DFT results

| Formula | Space group | System | Method | Remark | Result | experiment |
|---|---|---|---|---|---|---|
| ScGaAl$_{2}$P$_{4}$(110) slab | No. 123 | 10.3 Å film | DFT-LDA | - | density of states within about 0.2 eV of the Fermi level 0.328 states/eV per atom | - |
| Ga$_{2}$SeS | No. 186 | two-dimensional structure, 3 layers | r2SCAN+D3(BJ) | - | cleavage energy 0.27 J/m² | - |
| L12 AuPd$_{3}$ | No. 221 | - | DFT (PBE) | - | density of states within about 0.2 eV of the Fermi level 1.230 states/eV per atom; mean Fermi velocity 2.982 10⁵ m/s | - |
| wurtzite aluminium phosphide | No. 186 | - | DFT (PBE) | - | static dielectric constant 10.5 | AlP (F-43m): static permittivity 9.8 (compilation) |
| LuInTa2O8 | P2 | - | optB88-vdW | - | formation energy -3.09 eV per atom | - |
| hafnium titanate(001) slab | No. 13 | 10.2 Å film | DFT (PBEsol) | - | ionization energy 6.11 eV | - |
| Ga$_{2}$AlPAs$_{2}$ | No. 156 | neutral Ga antisite on the As site (Ga$_\text{As}$) (next to 4 Ga), 24-atom cell, from the pure elements | r2SCAN meta-GGA | doubtful: it includes the strain energy of another functional's geometry | formation energy 2.02 eV | - |
| Zr$_{2}$NC(11$\bar{2}$0) slab | No. 166 | 8.2 Å film | DFT (PBEsol) | - | density of states within about 0.2 eV of the Fermi level 0.265 states/eV per atom | - |
| CoCu$_{2}$ | No. 164 | - | DFT (PBE) | - | formation energy 0.10 eV per atom | - |
| Re$_{3}$N | No. 187 | - | DFT (PBEsol) | - | formation energy -0.14 eV per atom | - |
| HfSiS(100) slab | No. 129 | 8.8 Å film | DFT (PBEsol) | - | work function 4.61 eV | - |
| Al2GaBAs4 | P-42m | - | DFT (PBEsol) | - | volume 20.3 Å³ per atom | - |
| MoSi$_{3}$C$_{4}$ | No. 156 | - | DFT (PBEsol) | - | volume 10.9 Å³ per atom | - |
| GeBi$_{2}$Te$_{4}$ | No. 166 | neutral Bi antisite on the Ge site (Bi$_\text{Ge}$), 28-atom cell, from the pure elements | DFT-LDA | doubtful: it includes the strain energy of another functional's geometry | formation energy -0.11 eV | - |
| RuAl$_{2}$(100) slab | No. 139 | 6.3 Å film | TPSS | - | work function 4.20 eV | - |
| InGaO$_{3}$(0001) slab | No. 148 | 9.5 Å film | MACE-MPA-0 (machine-learned potential) | - | surface energy 1.16 J/m² | - |